formula & space group & system & functional & remark & result & experiment \\
\hline
K$_2$HfF$_4$BrCl & Cm, no. 8 & - & PBEsol & doubtful: two programs disagree under PBEsol & electron effective mass 2.32 electron masses & - \\
CaZnAgIn & F-43m & - & r2SCAN & - & density 6.527 g/cm³; mean distance to the nearest neighbour 3.004 Å; lattice constant a 6.938 Å; mean distance from the Zn site to its 8 nearest neighbours 3.004 Å & - \\
β-Ga2O3 & C2/m & +1.2% biaxial strain in the (100) plane & r2SCAN & - & lowest optical phonon at the zone centre (negative if imaginary) 110.1 cm⁻¹; mean electronic relative permittivity 3.801; long-wavelength refractive index (mean over directions) 1.950 & unstrained Ga2O3 (C2/m): refractive index = 1.84 (single crystal, at 980 nm, lower of two values); unstrained Ga2O3 (β, C2/m): electronic permittivity = 3.6 \\
AgCu & P6$_3$/mmc, no. 194 & - & HSE06 & without LO-TO splitting & highest zone-center phonon 238 cm⁻¹ & - \\
Ca2AuBi & Immm & - & HISS & doubtful: the k-points may have missed a band edge, or a crossing of bands & calculated band gap 0.00 eV & - \\
Ba6SeSTe4 & C2/m & - & PBEsol & - & lowest optical phonon at the zone centre (negative if imaginary) 45.09 cm⁻¹; mean electronic relative permittivity 6.018; long-wavelength refractive index (mean over directions) 2.453 & - \\
ZnAs & Pbca & at 12 GPa & BLYP+D3 & - & calculated band gap 0.68 eV & ZnAs (Pbca) at ambient pressure: band gap = 0.9 eV (diffuse reflectance) \\
Ac$_2$SH$_4$ & R-3m, no. 166 & - & r2SCAN & without LO-TO splitting & highest zone-center phonon 1100 cm⁻¹ & - \\
CdAl$_4$As$_4$S & R3m, no. 160 & - & PET-MAD-S 1.6 (machine-learned potential) & - & formation energy -0.67 eV per atom & - \\
TaNb$_2$S$_6$ & Cm, no. 8 & - & LDA & - & density of states within about 0.4 eV of the Fermi level 0.688 states/eV per atom; energy of mixing from TaS2 and NbS2 in the R3m structure -0.545 meV/atom & - \\
SiSe2 & I-42d & - & r2SCAN & - & calculated smallest direct gap 2.946 eV & - \\
In$_2$GaAl$_2$As$_5$ & I-4m2, no. 119 & on the lattice of In2GaAl2P5 & HSE06 & - & calculated band gap 1.84 eV & - \\